Calculated properties

YAl3B4O12 (space group R32), pressurized to 16 GPa | DFT-r2SCAN | calculated smallest direct gap: 6.328 eV; vs expt.: YAl3B4O12 (R32) at ambient pressure: optical gap 7.29 eV (vacuum-ultraviolet transmission cutoff)
Sn (space group Pm-3m) | MACE-MPA-0 (machine-learned potential) | mean atomic volume: 29.2 Å3/atom; vs expt.: Sn (I41/amd): volume 27.05 Å³/atom (diffraction)
delta-SnAu (space group P63/mmc) | PET-OMat-S (machine-learned potential) | isotropic shear modulus μ (Hill approximation): 19.23 GPa | isotropic Young's modulus in the Voigt–Reuss–Hill (VRH) scheme: 52.64 GPa | elastic modulus C11: 84.11 GPa | elastic modulus C12: 56.48 GPa | elastic modulus C13: 50.04 GPa | elastic modulus C33: 127.1 GPa; vs expt.: Young's modulus 87 GPa (δ, bulk specimen, nanoindentation)
Ta2Nb2Ir5 (space group Immm) | DFT-PBEsol | Debye temperature derived from elastic moduli: 336.2 K
Mn2HgC (space group R-3m) | DFT-PBEsol | magnetization M: 1.06 μ_B/atom
RuIrNi4Al2C (space group P4/mmm), uniaxial strain ε = +3.6% along [110] | DFT-PBEsol | near-Fermi-level density of states (DOS, window half-width ≈ 0.4 eV): 0.618 states/eV per atom | strain-induced change in total energy: 7.671 meV atom⁻¹ | σ (uniaxial, tension positive): 5.707 GPa
Ni2AgCu5 (space group C2/m), -1% isotropic strain within the (010) plane | DFT-PBEsol (remark: doubtful: the average over energy may be far from the value at the Fermi level itself, and can even change the other way) | near-Fermi-level density of states (DOS, window half-width ≈ 0.2 eV): 0.549 states/eV per atom
Cr2Ru (space group Fd-3m), pressurized to 1.5 GPa | GAM | mean atomic volume: 12.2 Å3/atom
AgIn3Sb3 (space group I4mm), pressurized to 6 GPa | DFT-r2SCAN | near-Fermi-level density of states (DOS, window half-width ≈ 0.2 eV): 0.460 states/eV per atom
L12 TiPt3 (space group Pm-3m), uniaxial strain ε = -1% along [001] | optB88-vdW | mean atomic volume: 15.4 Å3/atom; vs expt.: unstrained TiPt3 (Pm-3m): volume 14.80 Å³/atom (diffraction)
PdTeO3 (space group P21/m), +2% biaxial strain in the (001) plane | evGW0@PBEsol | calculated band-gap energy: 1.91 eV
YFe2 (space group Fd-3m) | PBEsol+DMFT | largest lasting magnetic moment of any d shell in the paramagnetic regime: 1.133 Bohr magnetons | largest instantaneous d-shell magnetic moment: 2.087 Bohr magnetons | m*/m_band: 2.508
Ti5TaRu6 (space group Cmmm), -2% isotropic strain within the (100) plane | DFT-PBEsol | near-Fermi-level density of states (DOS, window half-width ≈ 0.4 eV): 0.473 states/eV per atom | strain-induced change in total energy: 16.91 meV atom⁻¹ | average in-plane stress (σ_xx + σ_yy)/2 (tensile > 0): -9.367 GPa
ZnPbHg6S8 (space group Pm) | PET-OMAD-S (machine-learned potential) | formation energy: -0.27 eV atom⁻¹
CuMoO4 (space group P2/c) | AM05 | magnetization M: 0.00 μ_B/atom
In4ZrTe4 (space group P-1), uniaxial strain ε = +2% along [001] | DFT-PBEsol | strain-induced change in total energy: 1.602 meV atom⁻¹ | σ (uniaxial, tension positive): 0.818 GPa